DFT results

Q: What does PET-OMAD-S (machine-learned potential) give for CaMg4Ge3 (P4/mmm, no. 123)?
A: The C44 is 8.40 GPa, the isotropic Poisson ratio (VRH) is 0.333, the longitudinal sound velocity vl (polycrystalline) is 4.658 km/s, the S-wave velocity of the polycrystalline material is 2.333 km/s and the Debye temperature (elastic) is 279.4 K.

Task: estimate the HSE06+D3 result for BeSe (P4/nmm, no. 129) (remark: without LO-TO splitting).
Answer: highest optical phonon frequency at Γ 634 cm⁻¹
Experimentally, BeSe (F-43m) has a highest zone-centre phonon of 501 cm⁻¹ (film, Raman scattering).

Q: What does r²SCAN give for Sc3Pd2Au (P4/mmm)?
A: The mass per unit volume is 8.199 g/cm³, the average nearest-neighbor distance ⟨dNN⟩ is 2.870 Å, the unit-cell parameter a is 3.328 Å, the c is 9.959 Å and the average nearest-neighbor distance at the 8-coordinate Au site is 2.921 Å.

Q: What does LDA give for Ag3CuPd2Sn2 (Amm2, no. 38) (remark: doubtful: it includes the strain energy of another functional's geometry)?
A: The enthalpy of formation is -0.14 eV atom⁻¹.